r²SCAN+rVV10 gives Na2SrCdAs2 (Pmc21) a shear modulus μ of 22 GPa and a Young's modulus (Y) of 55 GPa.
HSE06 gives NaBaInSb2 (I-4m2) a calculated bandgap energy of 0.00 eV.
HSEsol gives Br3Cu2Tl (Cmcm) a calculated bandgap energy of 3.08 eV.
r2SCAN gives LuO6ScTm2 (R3) an atomic volume of 13.2 Å³ per atom.
r2SCAN gives Ag3GdIn2 (R3m) a calculated bandgap energy of 0.00 eV.
PBE gives CrH6NaTa (F-43m) an atomic volume of 7.3 Å³ per atom.
r2SCAN predicts that CdCs2F6Mn (Fm-3m) has a magnetic moment of 0.00 Bohr magnetons per atom.
r2SCAN predicts that AlF6KLiRb (F-43m) has an atomic volume of 12.6 Å³ per atom.
PBEsol gives BaSiZn (P-6m2) a crystal density of 4.98 g/cc and a density of states at the Fermi level of 0.36 per eV per atom.
In the lab, LaNi2 (phase not stated) shows a band gap of 0 eV (a metal, no gap). PBE gives LaNi2 (P6/mmm) a calculated bandgap energy of 0.00 eV.
TASK predicts that AgAlBe3O5 (R3m) has a calculated energy difference ΔEg between the smallest direct and fundamental band gaps in TASK of 1.03 eV.
r2SCAN gives LaLuO6Sc2 (P21/m) a crystal density of 6.55 g/cc and a cohesive energy per atom of 7.14 eV/atom.
PBE predicts that B5CN (C2) has a magnetic moment of 0.00 Bohr magnetons per atom.
the learned potential PET-OMATPES, at its own relaxed structure and not DFT's predicts that V5F16 (C2/m) has a V0 (MLIP-relaxed structure) of 18.06 Å³ per atom, a MLFF-predicted E_form after MLFF relaxation of -3.168 eV/atom and a formation energy with respect to competing phases, with relaxations and energies from the same ML interatomic potential of 41 meV/atom.
r2SCAN predicts that Na2Fe3Cl8 (R-3m) has a crystal density of 2.79 g/cc, a ΔE vs. competing phases of 2 meV/atom and a cohesive energy per atom of 3.45 eV/atom.
r2SCAN gives HPd3Tm (P63/mmc) (remark: 4f levels left out) a calculated bandgap energy of 0.00 eV.
PBE gives LaGe2 (Fd-3m) an atomic volume of 22.7 Å³ per atom.
HSE06 predicts that AuScO2 (P63/mmc) has a calculated bandgap energy of 2.97 eV.
r²SCAN+rVV10 gives BiIRa2 (R-3m) a magnetic moment of 0.00 Bohr magnetons per atom.
r²SCAN+U+rVV10 gives FeO4ScSr (P21/m) a highest magnetic moment on any atom of 3.99 Bohr magnetons, a magnetic polarization J of 0.00 T and an energetic preference for ferromagnetism over the lowest-lying alternative ordering of -5.3 meV per magnetic atom.
Measurements on La2O3 (P-3m1) find a density of 6.51 g/cm³ (approximate) and a cohesive energy of 6.98 eV per atom (atomization enthalpy at 298 K, from measured heats, thermochemical cycle). r2SCAN gives hexagonal La2O3 (P-3m1) a crystal density of 6.59 g/cc, a ΔE vs. competing phases of -448 meV/atom and a cohesive energy per atom of 6.96 eV/atom.
r2SCAN predicts that AgF6Tl (R-3) has an atomic volume of 14.4 Å³ per atom.
r²SCAN+rVV10 predicts that AtITe (Fmm2) has a crystal density of 6.32 g/cc and a density of states at the Fermi level of 0.121 per eV per atom.
PBE predicts that Ca2O6TaY (P21/c) has a crystal density of 5.55 g/cc, a ΔE vs. competing phases of 6 meV/atom and a cohesive energy per atom of 6.67 eV/atom.
HSE06 predicts that BaBeFO4P (Cc) has a calculated bandgap energy of 8.12 eV.
r2SCAN gives Nb3Si4Zr2 (P21/c) an atomic volume of 16.7 Å³ per atom.
PBE gives perovskite sodium magnesium hydride a calculated Eg^dir of 3.33 eV.
In the lab, Sb2O5 (C2/c) shows a density of 6.7 g/cm³. In the lab, Sb2O5 (cubic) shows a cohesive energy of 4.0952 eV per atom (0 K). r2SCAN gives antimony(V) oxide (Sb2O5) (Cc) a crystal density of 4.67 g/cc, a ΔE vs. competing phases of 171 meV/atom and a cohesive energy per atom of 4.00 eV/atom.
PBE predicts that double perovskite Ba2CaIrO6 has an E_f of -2.15 eV/atom.
r²SCANh predicts that Ta2WO8 (Pmma) has an E_f of -2.80 eV/atom.
In the lab, O6Ru2Sr (P-31m) shows a Néel temperature of 565 K (by neutron diffraction and magnetisation, on a powder). r²SCAN linear response, Monte Carlo gives O6Ru2Sr (P-31m) (transition: Néel) a Néel point calculated by the linear-response method of 357 K.
r²SCAN+U gives Dy2MnO7Sb (Imma) an E_f of -2.90 eV/atom.